Computed values

At the r²SCAN+rVV10 level, BaLaH3O (space group P21/m, no. 11) shows a volume of 16.2 Å³/atom.
According to r2SCAN meta-GGA, WPtAg (space group I4mm) has a volume of 16.0 Å³/atom.
According to r2SCAN meta-GGA, ScHf4Ti4N11 (space group C2/m, no. 12) has a volume of 11.6 Å³/atom.
According to r2SCAN meta-GGA, Bi4Nb10TcTeO36 (space group P1, no. 1) has a volume of 12.9 Å³/atom.
According to r2SCAN meta-GGA, Ti3O5 (space group C2/m) has a volume of 10.6 Å³/atom. In experiments on Ti3O5 (Cmcm), the volume is 10.77 Å³/atom (diffraction).
According to r²SCAN+D4, SbTe2 (space group P3m1) has a volume of 33.2 Å³/atom.
According to HSE06 hybrid DFT, Gd3O(CO3)3(OH) (space group P31c, no. 159) has a volume of 11.3 Å³/atom.
According to r²SCAN+D4, Li14Pt5B10C10 (space group R-3m) has a volume of 9.1 Å³/atom.
According to r2SCAN meta-GGA, AlCrO3 (space group R-3, no. 148) has a volume of 9.1 Å³/atom.
According to r2SCAN meta-GGA, Ga(OH)2Cl (space group C2/m, no. 12) has a volume of 11.9 Å³/atom.
According to r2SCAN meta-GGA, SrGe4O9 (space group P321, no. 150) has a volume of 12.8 Å³/atom. Experiment gives it a volume of 12.60 Å³/atom (293 K, diffraction).
At the r2SCAN meta-GGA level, GaAl2Ge2As3 (space group R3m, no. 160) shows a volume of 22.9 Å³/atom.
According to r2SCAN meta-GGA, Nb2WRe5N12 (space group P321, no. 150) has a volume of 11.3 Å³/atom.
At the r2SCAN meta-GGA level, Li3CuMgBeAl4Se2S8 (space group P1, no. 1) shows a volume of 19.8 Å³/atom.
At the r2SCAN meta-GGA level, YCd2Ga (space group Pmma, no. 51) shows a volume of 22.7 Å³/atom.
At the r²SCAN+U level, Li2FeW3O12 (space group P-1, no. 2) shows a volume of 10.8 Å³/atom.
At the HSE06 hybrid DFT level, Na2Ba3Sr3Ca2B6N12 (space group R-3m) shows a volume of 16.0 Å³/atom.
According to r2SCAN meta-GGA, Ti2Al2N (space group P-3m1) has a volume of 13.7 Å³/atom.
According to r2SCAN meta-GGA, SrIrAl4 (space group Pmma, no. 51) has a volume of 19.8 Å³/atom.
At the r2SCAN meta-GGA level, Gd12Mg3Al10Si6O48 (space group R-3, no. 148) shows a volume of 11.4 Å³/atom.
At the r2SCAN meta-GGA level, RuPt2Au2 (space group R-3m) shows a volume of 15.8 Å³/atom.
At the r2SCAN meta-GGA level, ZnPt2Ru3O12 (space group Cmm2, no. 35) shows a volume of 10.6 Å³/atom.
At the r2SCAN meta-GGA level, Co2NiGe3 (space group Pnma, no. 62) shows a volume of 13.1 Å³/atom.
According to r²SCAN+U, Mg7GeV15O31(OH) (space group P1, no. 1) has a volume of 10.7 Å³/atom.
According to r2SCAN meta-GGA, Hf3Zr2Ti2N8 (space group C2/m, no. 12) has a volume of 11.7 Å³/atom.
According to r2SCAN meta-GGA, TaW3Ir4Pt4 (space group C2/m) has a volume of 15.1 Å³/atom.
According to r2SCAN meta-GGA, La2Y7HgN9 (space group P4/mmm, no. 123) has a volume of 16.5 Å³/atom.
According to HSE06 hybrid DFT, La3TaO7 (space group Pnma, no. 62) has a volume of 15.1 Å³/atom.
According to r2SCAN meta-GGA, Cs2P2S6 (space group Immm, no. 71) has a volume of 31.6 Å³/atom.
At the r²SCANh level, stannite-type Cu2ZnSnS4 shows a volume of 19.8 Å³/atom. In experiments on Cu2ZnSnS4 (I-4), the volume is 20.02 Å³/atom (293 K, diffraction).
At the r2SCAN meta-GGA level, Mg6Ni16As7 (space group Fm-3m, no. 225) shows a volume of 12.9 Å³/atom.
According to r2SCAN meta-GGA, NaNb8O14 (space group Pbam) has a volume of 12.2 Å³/atom.